Calculated properties

crystal & symmetry & system & method & remark & volume [Å³ per atom] & lab value \\
\hline
InBr$_2$I & P6$_3$/mmc & - & DFT-HSE06 & doubtful: two programs disagree under PBEsol & 50.2 & - \\
Ta8Ru3Zn & P4/mmm & at 4 GPa & DFT-r2SCAN & - & 16.2 & - \\
Cd$_4$SSe$_2$Te & P$\bar{4}$m2 & uniaxially strained by -0.5% along [001] & DFT-r2SCAN & - & 29.4 & - \\
W$_3$Cr$_2$ & P4/mmm & - & DFT-r2SCAN & - & 14.2 & - \\
palladium diselenide (PdSe$_2$) & P2$_1$/c & biaxial ε$_∥$ = -2%, (010) plane & optPBE-vdW & - & 22.6 & unstrained PdSe2 (Pbca): volume 21.20 Å³/atom (diffraction) \\
V$_2$CrRh$_5$ & Cm & - & DFT-r2SCAN & doubtful & 13.5 & - \\
chalcopyrite CuGaTe2 & I-42d & -1.5% uniaxial strain along [100] & DFT-r2SCAN & - & 27.2 & - \\
Mn3Al & P63/mmc & - & r2SCAN+rVV10 & not the ground state; doubtful & 14.1 & - \\
Y3CoScS7 & P63 & - & DFT-PBEsol & - & 20.0 & - \\
C$_8$H$_8$BrNSe$_2$ & P2$_1$ & - & rVV10 & - & 12.7 & - \\
Pt2Si3 & P63/mmc & +1% biaxial strain in the (10-10) plane & SevenNet-l3i5 (machine-learned potential) & - & 16.3 & - \\
VAu5Ag2 & I4/mmm & - & PET-OMat-S (machine-learned potential) & - & 17.5 & - \\